10H-ZnS in P63mc, started as P63mc (form 1) by Stillinger-Weber (force field) => atomic volume 20 A^3/atom; vs measured: volume = 19.76 Å³/atom (10-layer polytype, diffraction)
B4N3As in Pmm2 by PBE+D3(BJ) => atomic volume 11 A^3/atom
defect chalcopyrite mercury gallium sulfide in #82, -1% axial strain in the [001] direction by GGA-PBEsol => atomic volume 22 A^3/atom; vs measured: unstrained HgGa2S4 (I-4): volume = 22.21 Å³/atom (diffraction)
Cd2Mg6S7Se in #8 by PBEsol+D3(BJ) => atomic volume 23 A^3/atom
WTiMo2S8 in Pm by rev-vdW-DF2 => atomic volume 18 A^3/atom
karrooite (MgTi2O5) in Cmcm, +1.5% biaxial strain in the (001) plane by rigid-ion Morse (force field) => atomic volume 12 A^3/atom; vs measured: unstrained MgTi2O5 (Cmcm): volume = 11.37 Å³/atom (diffraction)
TiW3Si8 in #71 by r2SCAN meta-GGA => atomic volume 14 A^3/atom
SiGe in Cm by GFN1-xTB (tight binding) => atomic volume 23 A^3/atom
WC-type MoN in P-6m2, -3% biaxial strain in the (10-10) plane by GGA-PBEsol => atomic volume 10 A^3/atom; vs measured: unstrained MoN (P63mc): volume = 10.01 Å³/atom (diffraction)
ordered Mg0.5Zn0.5O in #156, biaxially strained by -3.6% in the (0001) plane by GGA-PBEsol => atomic volume 11 A^3/atom
HfSeO5 in #62 by GGA-PBE => atomic volume 18 A^3/atom
Ca4Fe3C5 in #12 by GGA-PBE => atomic volume 16 A^3/atom